DFT results

yttrium aluminum garnet (Y3Al5O12) by r2SCAN+D3 (remark: without LO-TO splitting) => top zone-centre optical mode 876 cm-1 [experiment: highest zone-centre phonon 857 cm⁻¹ (garnet, powder, 300 K, Raman spectroscopy)]
KNb3O8 (Cmcm) by r2SCANh (remark: without LO-TO splitting) => top zone-centre optical mode 1013 cm-1